{"compound": "Ca2Zn5Si3", "space_group": "P-4m2, tetragonal", "method": "r2SCAN meta-GGA", "volume [Å3/atom]": 18.2}
{"compound": "CdTl2SnPo4", "space_group": "I-42m", "method": "r²SCAN+rVV10", "volume [Å3/atom]": 34.3}
{"compound": "Y5Ir2Ga", "space_group": "I4/mcm, tetragonal", "method": "r2SCAN meta-GGA", "volume [Å3/atom]": 24.6}
{"compound": "Ti2CoNiIr2Ga2", "space_group": "P-4m2, tetragonal", "method": "r2SCAN meta-GGA", "volume [Å3/atom]": 13.5}
{"compound": "Ca3Pd3Zn", "space_group": "Cmcm, orthorhombic", "method": "r2SCAN meta-GGA", "volume [Å3/atom]": 22.0}
{"compound": "CsK2MnCl8", "space_group": "P2/m, monoclinic", "method": "r²SCAN+U+rVV10", "volume [Å3/atom]": 26.7}
{"compound": "Co3TeO8", "space_group": "P63mc", "method": "r²SCAN+U", "volume [Å3/atom]": 10.2}
{"compound": "Ag4ZnIn", "space_group": "C2/m, monoclinic", "method": "r2SCAN meta-GGA", "volume [Å3/atom]": 17.6}
{"compound": "CsRbSn2Cl6", "space_group": "C2/c, monoclinic", "method": "r²SCAN+rVV10", "volume [Å3/atom]": 37.8}
{"compound": "CsPuGeTe3", "space_group": "P21/m, monoclinic", "method": "r²SCAN+rVV10", "volume [Å3/atom]": 39.5}
{"compound": "C2H8Cl2N4O2Zn", "space_group": "P-1, triclinic", "method": "r²SCAN+rVV10", "volume [Å3/atom]": 10.9}
{"compound": "CaLaAgAu", "space_group": "F-43m, cubic", "method": "r2SCAN meta-GGA", "volume [Å3/atom]": 25.6}
{"compound": "Cs3Cu2Cl5", "space_group": "Pnma, orthorhombic", "measured": "volume = 31.67 Å³/atom (diffraction)", "method": "r²SCAN+rVV10", "volume [Å3/atom]": 30.6}
{"compound": "Ca2LaAu6", "space_group": "P6/mmm, hexagonal", "method": "r2SCAN meta-GGA", "volume [Å3/atom]": 23.3}
{"compound": "Rb3EuF7", "space_group": "Cm, monoclinic", "method": "r2SCAN meta-GGA", "volume [Å3/atom]": 21.0}
{"compound": "AgMg3S4", "space_group": "Pm-3m, cubic", "method": "r2SCAN meta-GGA", "volume [Å3/atom]": 17.8}
{"compound": "RhIr2Si2", "space_group": "P-3m1, trigonal", "method": "r2SCAN meta-GGA", "volume [Å3/atom]": 14.0}
{"compound": "Cu3In2GaSe6", "space_group": "C2", "method": "r2SCAN meta-GGA", "volume [Å3/atom]": 23.6}
{"compound": "Sr8Pd5Au", "space_group": "I-4, tetragonal", "method": "r2SCAN meta-GGA", "volume [Å3/atom]": 29.8}
{"compound": "CaCuScS3", "space_group": "Cmcm, orthorhombic", "method": "r2SCAN meta-GGA", "volume [Å3/atom]": 18.9}
{"compound": "C10H11NO2S", "space_group": "P-1, triclinic", "method": "r²SCAN+rVV10", "volume [Å3/atom]": 9.4}
{"compound": "Sc2HfFe", "space_group": "Cmcm, orthorhombic", "method": "r2SCAN meta-GGA", "volume [Å3/atom]": 20.1}
{"compound": "RuPdPt6", "space_group": "P4/mmm, tetragonal", "method": "r2SCAN meta-GGA", "volume [Å3/atom]": 15.1}
{"compound": "KFeNbTe3", "space_group": "P21/m, monoclinic", "method": "r²SCAN+rVV10", "volume [Å3/atom]": 27.6}